DFT results

SCAN run on YP (space group Cmcm, no. 63) finished: volume per atom = 22.3 Å^3/atom; vs measured: YP (Fm-3m): volume = 22.69 Å³/atom (diffraction)